Simulation summary

[r²SCAN] La4BiO4I (Cmmm), (311) surface: VBM depth below vacuum = 3.30 eV
[HSEsol] monoclinic InErCs2Br6 (P21/c): crystallographic density D_x = 4.39 g/cm³, formation energy with respect to competing phases = 13 meV atom⁻¹
[r2SCAN+U] orthorhombic Ga2PtCoO6 (Pbam): net spin moment = 0.00 Bohr magnetons per atom
[r²SCAN] orthorhombic GaCoCr2 (Pmma): enthalpy of formation = -0.08 eV/atom
[r2SCAN+rVV10] triclinic SnS6 (P-1): enthalpy of formation = -0.20 eV/atom
[HSE06] BiRuO4 (C2): calculated smallest valence-to-conduction band separation at the same k-point = 1.97 eV
[r2SCAN+U] rutile TiO2 (P42/mnm): shear elastic modulus = 121 GPa, tensile modulus = 310 GPa; vs measured: shear modulus = 111.6 GPa (Hill average of measured elastic constants), Young's modulus = 273 GPa (density 4200 kg/m3, read from graph)
[r²SCAN] Co3NiCu6 (R3m): calculated band gap E_g = 0.00 eV